DFT results

Formula; Symmetry; System; Method; Remark; Result; observed
orthorhombic Cu4La3Ge4; Immm; -; PBEsol; -; E_f -0.61 eV atom⁻¹; -
triclinic AlCdI4; P-1; (001) surface plane; r2SCAN+rVV10; -; "ionisation potential from a semi-local functional 6.07 eV; semilocal EA 3.25 eV"; -
cubic Ag2IBr; Fd-3m; -; r2SCAN+rVV10; -; net magnetization 0.00 μ_B/atom; -
triclinic RhAsF8; P-1; (001) surface plane; r2SCAN+rVV10; -; valence band maximum below the vacuum level 8.75 eV; -
tetragonal RhTh2; I4/mcm; (211) surface plane; r²SCAN; -; E_surf 1.20 J m-2; -
monoclinic CuYbC; C2/m; -; r2SCAN+rVV10; -; volume 14.8 Å^3/atom; -
carbon defect in GaN; -; -; VASP (PBE+U); -; "energy level above the valence-band maximum (VBM) 0.8810 eV; energy barrier for hole capture 0.205 eV; log10(c_p) -6.81 cm³/s; radiative C_n 0.485 10⁻¹³ cm³/s"; -
B2 IrY; -; -; PBE; -; volume 20.2 Å^3/atom; volume 19.65 Å³/atom (diffraction)
orthorhombic Rh4La5P; Immm; (001) surface plane; PET-MAD; -; "energy of the N2 dissociation transition state, optimised and evaluated with a machine-learned interatomic potential 0.36 eV; E_ads(N2, molecular) (MLIP energies and geometries) -0.80 eV; dissociative adsorption energy of N2 with fragments on neighboring sites, relaxed and evaluated with a machine-learned potential -0.76 eV"; -
rhombohedral Rh15Cd8TlO32; R-3m; -; r²SCAN; -; "calculated density 7.60 g/cm³; energy above the convex hull of competing phases 4 meV/atom; E_coh 4.29 eV atom⁻¹"; -
CoGaGe; P4/nmm; -; r²SCAN; -; "calculated density 7.85 g/cm³; energy above the convex hull of competing phases 0 meV/atom; E_coh 3.95 eV atom⁻¹; N(E_F) 0.30 per eV per atom"; -
orthorhombic BiAgBa; Pmmn; -; r2SCAN+rVV10; -; E_f -0.69 eV atom⁻¹; -
tetragonal Ni4YCsAs4; P4/nmm; -; r²SCAN; -; "calculated density 6.41 g/cm³; E_coh 4.12 eV atom⁻¹; N(E_F) 0.47 per eV per atom"; -
Zn MOF-74 with Mg on 1 of six sites and H on its rings; -; -; our DFT code (PBE-D3); -; "PH3 binding energy 66.0 kJ mol⁻¹; CO2 binding energy 41.6 kJ mol⁻¹; largest cavity diameter 11.6 angstrom; pore-limiting diameter (PLD) 11 angstrom"; -
monoclinic ThPbF6; P21/m; -; r2SCAN+rVV10; -; net magnetization 0.00 μ_B/atom; -
rhombohedral Ti2CsSe4; R-3m; (0001) surface plane; PBE; -; E_surf 0.18 J m-2; -
Zr impurity in Al at 520 °C and +1 GPa; -; -; PBEsol; positive pressure is hydrostatic tension; "barrier height of the exchange jump 1.04 eV; attempt rate 5.48 THz"; -
⅔ CN + ⅓ As on the C face of 3C-SiC(111) at −3% strain; -; -; HSE06; -; "E_vac − E_VBM 10.3 eV; EA 8.33 eV"; -
GdNiIn; P-62m; -; r²SCAN; -; net magnetization 2.49 μ_B/atom; -
LaIrSi; P213; -; r²SCAN; -; E_f -1.10 eV atom⁻¹; -
tetragonal Au4Mg; I4/m; (121) surface plane; r²SCAN; -; electron work function 4.74 eV; -
rhombohedral LiSbO3; R-3; -; r²SCAN; -; net magnetization 0.00 μ_B/atom; -
trigonal Bi2RhNi; P-3m1; -; r²SCAN; -; E_f -0.08 eV atom⁻¹; -
orthorhombic Pt2Nb; Immm; (112) surface plane; PBE; -; electron work function 4.47 eV; -
orthorhombic HgCuCl3; C2221; -; r2SCAN+rVV10; -; E_f -0.70 eV atom⁻¹; -
orthorhombic Cd2HgF6; Immm; (101) surface plane; r2SCAN+rVV10; -; "ionisation potential from a semi-local functional 8.21 eV; semilocal EA 5.63 eV"; -
Nb in Cu at 535 °C and −0.3 GPa; -; -; PBEsol barriers and modes in the five-frequency model; positive pressure is hydrostatic tension; log10 of the impurity diffusion coefficient in cm² s⁻¹ -13.96; -
Cs2AgRhCl6; Fm-3m; -; r2SCAN+rVV10; -; "calculated density 4.45 g/cm³; energy above the convex hull of competing phases -14 meV/atom; E_coh 3.36 eV atom⁻¹"; -
monoclinic Al3GaO6; Cm; -; r²SCAN; -; bulk elastic modulus 199 GPa; -
CsCl-type BePd; -; -; PBE; -; "calculated density 8.47 g/cm³; energy above the convex hull of competing phases -139 meV/atom; E_coh 4.30 eV atom⁻¹; N(E_F) 0.49 per eV per atom"; density 8.54 g/cm³ (X-ray density)
SrHg2F6; P-3m1; -; r²SCAN; -; E_f -2.48 eV atom⁻¹; -
tetragonal Pb2CaI6; I-4m2; (103) surface plane; rev-vdW-DF2; perhaps lowered by a distortion; E_surf 0.13 J m-2; -